Calculations on Rb₂ZrBr₆ (I4/m) with PBEsol yield a cell volume per atom of 33 Å³ per atom.
With r2SCAN, we obtain for Nb₃Ta (Fm3̄m) a cell volume per atom of 18 Å³ per atom.
Calculations on Ti₂CSb (P6₃/mmc) with r²SCAN+SOC yield a cell volume per atom of 15 Å³ per atom.
Calculations on Al₂Te₅ (Cmc2₁) with BEEF-vdW yield a cell volume per atom of 36 Å³ per atom.
Calculations on Nb2VAu9 (P-3m1) with r2SCAN yield a cell volume per atom of 18 Å³ per atom.
Calculations on antiperovskite Mg₃NBi (20 GPa) with PET-OMat-S+D3(BJ) (machine-learned potential) yield a cell volume per atom of 14 Å³ per atom.
Calculations on Bi₄SOSe₂Cl₄ (Cm) (+1.5% axial strain in the [001] direction) with rVV10 yield a cell volume per atom of 27 Å³ per atom.
With HSE06, we obtain for ZrZnGa₂ (P4/mmm) (1.5 GPa) a cell volume per atom of 16 Å³ per atom.
With AM05, we obtain for YAgS2 (P2/m) a cell volume per atom of 22 Å³ per atom.
With PBEsol, we obtain for CdAs₂ (I4₁22) a cell volume per atom of 25 Å³ per atom.
With WC, we obtain for Hf₂VPt (Fm3̄m) a cell volume per atom of 17 Å³ per atom.
Calculations on C15 NbCo₂ (+2% biaxial strain parallel to (001)) with PBEsol yield a cell volume per atom of 12 Å³ per atom. Measurements on unstrained NbCo2 (Fd-3m) find a volume of 12.95 Å³/atom (diffraction).